wurtzite Si0.5Ge0.5 (P6_3mc, hexagonal) (-2.4% uniaxial strain along [11-20]) was studied in DFT (PBEsol), where its lattice parameter a equals 3.894 Å, its unit-cell parameter c equals 6.460 Å, its mass density equals 4.004 g/cm3, its average nearest-neighbor distance equals 2.373 Å, its shortest center-to-vertex distance in the Si coordination polyhedron equals 2.373 Å and its maximum first-shell Si–neighbour separation r_max equals 2.406 Å.
ZrGeO4 (P2_1/m, monoclinic) (at 6 GPa) was studied in DFT (r2SCAN), where its lattice parameter a equals 6.942 Å, its lattice parameter b equals 3.570 Å, its unit-cell parameter c equals 5.861 Å, its mass density equals 5.783 g/cm3, its average nearest-neighbor distance equals 1.855 Å and its mean Ge-site bond distance (CN = 6) equals 2.004 Å.
Within rev-vdW-DF2, GaB3N3As (Cm, monoclinic) is found to have a lattice parameter a of 14.11 Å, a lattice parameter b of 2.851 Å, a unit-cell parameter c of 5.093 Å, a mass density of 3.745 g/cm3, an average nearest-neighbor distance of 1.571 Å and a β angle of the conventional unit cell of 108.5 °.
Co3InFeO6 (Cm) was studied in PBE+U, where its lattice parameter a equals 5.803 Å, its lattice parameter b equals 3.348 Å, its unit-cell parameter c equals 14.03 Å and its β angle of the conventional unit cell equals 97.90 °.
Ti2LaKO6 (I-42m, tetragonal) (+1.6% biaxial strain in the (001) plane) was studied in DFT (PBE), where its lattice parameter a equals 5.620 Å, its unit-cell parameter c equals 7.846 Å, its mass density equals 4.954 g/cm3, its average nearest-neighbor distance equals 2.110 Å, its shortest center-to-vertex distance in the O coordination polyhedron equals 1.962 Å and its maximum first-shell O–neighbour separation r_max equals 2.007 Å.
Within DFT (r2SCAN), baddeleyite-type HfO2 (-0.75% biaxial strain in the (001) plane) is found to have a lattice parameter a of 5.055 Å, a lattice parameter b of 5.120 Å, a unit-cell parameter c of 5.305 Å, a mass density of 10.32 g/cm3, an average nearest-neighbor distance of 2.054 Å and a shortest center-to-vertex distance in the O coordination polyhedron of 2.020 Å. Measurements on HfO2 (P21/c) find a = 5.117, b = 5.175, c = 5.291 Å (on the paper's own axes). Measurements on unstrained HfO2 (monoclinic, P21/c) find a density of 10.3 g/cm³ (powder).
SnMo3S8 (Imm2, orthorhombic) (+0.75% biaxial strain in the (010) plane) was studied in PBE+D3(BJ), where its lattice parameter a equals 3.251 Å, its lattice parameter b equals 23.74 Å, its unit-cell parameter c equals 5.840 Å, its mass density equals 4.885 g/cm3, its average nearest-neighbor distance equals 2.430 Å and its shortest center-to-vertex distance in the S coordination polyhedron equals 2.407 Å.
GaIn3Se3S (P3m1, trigonal) (-1.2% biaxial strain in the (0001) plane) was studied in PBE+D3(BJ), where its lattice parameter a equals 3.872 Å, its unit-cell parameter c equals 16.53 Å, its mass density equals 5.285 g/cm3, its average nearest-neighbor distance equals 2.572 Å, its shortest center-to-vertex distance in the In coordination polyhedron equals 2.534 Å and its maximum first-shell In–neighbour separation r_max equals 2.787 Å.
tetragonal NbNaO3 (P4/mbm, tetragonal) (-1% biaxial strain in the (110) plane) was studied in DFT (PBE), where its lattice parameter a equals 5.512 Å, its unit-cell parameter c equals 3.943 Å, its mass density equals 4.544 g/cm3, its average nearest-neighbor distance equals 2.086 Å, its shortest center-to-vertex distance in the Na coordination polyhedron equals 2.504 Å and its maximum first-shell Na–neighbour separation r_max equals 3.079 Å. Experimentally, unstrained NbNaO3 (orthorhombic, Pbcm) has a density of 4.55 g/cm³. Experimentally, unstrained NbNaO3 (phase II, tetragonal, P4/mbm) has a = 5.564, c = 3.943 Å (873 K).
Within DFT (PBEsol), gray antimony (Sb) (at 1 GPa) is found to have a lattice parameter a of 4.307 Å, a unit-cell parameter c of 10.92 Å, a mass density of 6.913 g/cm3, an average nearest-neighbor distance of 2.924 Å, a shortest center-to-vertex distance in the Sb coordination polyhedron of 2.924 Å and a maximum first-shell Sb–neighbour separation r_max of 2.924 Å. Experimentally, Sb (R-3m) at ambient pressure has a = 4.31, c = 11.279 Å (powder, 298 K). Experimentally, Sb (metallic, hexagonal, R-3m) at ambient pressure has a density of 6.684 g/cm³.
Sn2OF2 (C2/m, monoclinic) (-0.8% biaxial strain in the (100) plane) was studied in rev-vdW-DF2 (remark: doubtful: the cell may not be fully relaxed), where its lattice parameter a equals 9.264 Å, its mass density equals 5.237 g/cm3, its average nearest-neighbor distance equals 2.137 Å, its shortest center-to-vertex distance in the O coordination polyhedron equals 2.078 Å, its maximum first-shell O–neighbour separation r_max equals 2.124 Å and its (100) out-of-plane strain equals 0.580 %. Experimentally, Sn2OF2 (C2/m) has a = 9.296, b = 8.076, c = 5.074 Å (diffraction structure determination, on the paper's own axes). Experimentally, unstrained Sn2OF2 (C2/m) has a density of 5.11 g/cm³ (single crystal, measured density).
Within PBE+D3(BJ), ordered W0.75Mo0.25Se2 (Pmm2, orthorhombic) (at 6 GPa) is found to have a lattice parameter a of 3.221 Å, a lattice parameter b of 12.20 Å, a unit-cell parameter c of 5.579 Å, a mass density of 9.693 g/cm3, an average nearest-neighbor distance of 2.512 Å and a shortest center-to-vertex distance in the Se coordination polyhedron of 2.508 Å.
Ga9GdSr4 (R-3m, rhombohedral) was studied in PBE+U, where its lattice parameter a equals 5.742 Å and its unit-cell parameter c equals 35.09 Å.
Within DFT (PBEsol), ordered Ta0.5Nb0.5P (Pmm2, orthorhombic) is found to have a lattice parameter a of 3.315 Å, a lattice parameter b of 3.316 Å, a unit-cell parameter c of 11.28 Å, a mass density of 8.996 g/cm3, an average nearest-neighbor distance of 2.514 Å and a shortest center-to-vertex distance in the Nb coordination polyhedron of 2.514 Å.
TaSbO5 (Pm) was studied in DFT (PBEsol), where its lattice parameter a equals 3.862 Å, its lattice parameter b equals 3.826 Å, its unit-cell parameter c equals 6.738 Å, its mass density equals 6.609 g/cm3 and its average nearest-neighbor distance equals 1.920 Å.
Within DFT (r2SCAN), Hf2VN3 (P-3m1) (-2.4% biaxial strain in the (11-20) plane) is found to have a lattice parameter a of 3.109 Å, a unit-cell parameter c of 14.55 Å, a mass density of 11.99 g/cm3, an average nearest-neighbor distance of 2.130 Å, a shortest center-to-vertex distance in the V coordination polyhedron of 2.027 Å and a maximum first-shell V–neighbour separation r_max of 2.280 Å.
Within DFT (PBE), Li2FeCoP2 (P-4m2) is found to have a lattice parameter a of 3.673 Å, a unit-cell parameter c of 5.836 Å, a mass density of 4.019 g/cm3, an average nearest-neighbor distance of 2.340 Å, a shortest center-to-vertex distance in the Li coordination polyhedron of 2.596 Å and a maximum first-shell Li–neighbour separation r_max of 2.721 Å.
Within PBE+D3(BJ), In2ScP2As (P-6m2, hexagonal) is found to have a lattice parameter a of 4.437 Å, a unit-cell parameter c of 9.558 Å, a mass density of 4.193 g/cm3 and an average nearest-neighbor distance of 2.562 Å.
BiInO2Se (I4mm) was studied in DFT (PBE), where its lattice parameter a equals 3.824 Å, its unit-cell parameter c equals 12.44 Å, its mass density equals 7.936 g/cm3 and its average nearest-neighbor distance equals 2.440 Å.
Within DFT (PBEsol), CuCo (Cmmm, orthorhombic) is found to have a lattice parameter a of 2.588 Å, a lattice parameter b of 4.046 Å, a unit-cell parameter c of 4.183 Å, a mass density of 9.287 g/cm3 and an average nearest-neighbor distance of 2.402 Å.
Within DFT (PBE), CuAl (Pm-3m, cubic) is found to have a lattice parameter a of 2.995 Å, a mass density of 5.596 g/cm3 and an average nearest-neighbor distance of 2.594 Å. Measurements on CuAl (body-centered orthorhombic) find a density of 5.13 g/cm³.
MoW2O9 (Cmmm, orthorhombic) (-0.75% uniaxial strain along [010]) was studied in DFT (PBEsol), where its lattice parameter a equals 7.420 Å, its lattice parameter b equals 12.70 Å, its unit-cell parameter c equals 3.804 Å, its mass density equals 5.629 g/cm3, its average nearest-neighbor distance equals 1.898 Å and its shortest center-to-vertex distance in the W coordination polyhedron equals 1.899 Å.
Within DFT (r2SCAN), Ta10Ge3Si3 (Fmm2) (-1% uniaxial strain along [100]) is found to have a lattice parameter a of 9.210 Å, a lattice parameter b of 12.02 Å, a unit-cell parameter c of 9.323 Å, a mass density of 13.59 g/cm3, an average nearest-neighbor distance of 2.591 Å and a shortest center-to-vertex distance in the Ta coordination polyhedron of 2.534 Å.
Within DFT (PBEsol), TaLaBa2O6 (Pmm2, orthorhombic) (at 8 GPa) is found to have a lattice parameter a of 4.080 Å, a lattice parameter b of 8.057 Å, a unit-cell parameter c of 4.793 Å, a mass density of 7.277 g/cm3, an average nearest-neighbor distance of 2.112 Å and a shortest center-to-vertex distance in the La coordination polyhedron of 2.167 Å.